DFT results

formula  symmetry  system  functional  remark  result  experimental value
MgRbP  P4/nmm, #129  -  GGA-PBEsol  -  elastic constant C13 15.94 GPa; elastic constant C33 35.60 GPa; elastic constant C44 13.80 GPa; Poisson's ratio (Hill average) 0.217; longitudinal speed of sound in a polycrystal 4.271 km/s; transverse speed of sound in a polycrystal 2.567 km/s  -
MoWSi4  Cmmm  on the lattice of MoWGe4  optB86b-vdW  -  density of states within about 0.2 eV of the Fermi level 0.135 states/eV per atom  -
Nb2Mg3O8  R-3m, #166  -  GGA-PBEsol  -  volume 11.9 Å³/atom  -
ZrAg3KSe4  P-43m, #215  -  LDA  -  calculated smallest direct gap 1.539 eV  -
AuSn2Sb  R-3m  -  AM05  -  lowest optical phonon at the zone centre (negative if imaginary) 75.07 cm⁻¹  -
InScSe2O6F2  Pm, #6  -  DSH  -  calculated band gap 6.93 eV  -
wurtzite BeO  -  -  WC  -  volume 6.9 Å³/atom  volume = 6.90 Å³/atom (diffraction)
VRhBa2O6  Fm-3m, #225  -  HSE  -  bulk modulus 183 GPa  -
ZrGaAl2  I4/mmm  at 20 GPa  rVV10  -  lowest optical phonon at the zone centre (negative if imaginary) 98.90 cm⁻¹  -
GaMo3C2  P63/mmc, #194  at the lattice parameters of V3GaC2  SOGGA11  -  density of states within about 0.4 eV of the Fermi level 0.632 states/eV per atom  -
Al3Cu3Ir2NiHf3  Imm2, #44  -  r²SCAN  -  formation energy -0.64 eV/atom  -
Zr2AsPTeSe  Cm, #8  -  MS-B86bl  -  energy of mixing from Zr2As2TeSe and Zr2P2TeSe in the Imm2 structure 1.157 meV/atom  -
ordered CdS0.2Te0.8  R3m, #160  -  HSE  -  formation energy -0.61 eV/atom  -
PbZn2SiSbP3  P1, #1  -  GGA-PBEsol  -  bulk modulus 67 GPa  -
TiCu4Te4  I-42m, #121  -  HISS  -  calculated band gap 1.74 eV  -
Ti2NbBi  P4/mmm  -  MS-B86bl  -  density of states within about 0.2 eV of the Fermi level 0.801 states/eV per atom; mean Fermi velocity 3.239 10⁵ m/s  -
Al3SeS  P2/m, #10  -  r²SCAN  -  density of states within about 0.2 eV of the Fermi level 0.182 states/eV per atom  -
hexagonal BaF2  -  -  r²SCAN  -  volume 16.8 Å³/atom  BaF2 (Fm-3m): volume = 19.86 Å³/atom (diffraction)
Hg2MgS3  Cc, #9  +3.6% strain applied along the [010] axis  GGA-PBEsol  without LO-TO splitting  highest zone-center phonon 335 cm-1  -
Al5AgTa2  P4/mmm, #123  -  HSE  -  density of states within about 0.2 eV of the Fermi level 0.417 states/eV per atom  -
H2AlBr5  P1, #1  -  r2SCAN+D3(BJ)  doubtful  hole mass (harmonic mean over directions) 3.928 m_e  -
Mg2ZnO3  P4/nmm  +1.5% uniaxial strain along [100]  GLLB-SC  -  calculated band gap 4.30 eV  -
Pb3SSe2  C2/c, #15  -  optB88-vdW  -  formation energy -0.70 eV/atom  -
Ni4Pt3Co  P4/mmm, #123  -  HSE  doubtful: it relaxed to a cell whose proportions differ from the given one's by over 8%; without LO-TO splitting  highest zone-center phonon 343 cm-1  -
Ga2Co  P4/mmm, #123  -  GGA-PBEsol  without LO-TO splitting  highest zone-center phonon 297 cm-1  -
tetragonal PtS  -  -1.5% strain applied along the [100] axis  HSE  -  calculated band gap 1.59 eV  unstrained PtS (P42/mmc): optical gap = 0.8 eV (298 K)
Li2Rb2SiO4  C2/m, #12  -  MACE-MPA-0 (machine-learned potential)  -  volume 12.5 Å³/atom  -
IrTiGe  P-6m2, #187  +0.75% strain applied along the [0001] axis  HSE  -  lowest optical phonon at the zone centre (negative if imaginary) 112.2 cm⁻¹  -
A15 V3Ge  Pm-3n  -  TM  -  density of states within about 0.4 eV of the Fermi level 1.250 states/eV per atom  -
TiIrZnAl  F-43m  -  PET-OMat-S (machine-learned potential)  -  lowest optical phonon at the zone centre (negative if imaginary) 113.0 cm⁻¹  -
ordered Rb0.5Na0.5ZnAs  P-3m1, #164  -  GGA-PBEsol  -  electron effective mass 0.04 m_e  -
Ga2S3  R-3c, #167  -  r²SCAN  -  volume 18.2 Å³/atom  Ga2S3 (Cc): volume = 21.34 Å³/atom (294 K, diffraction)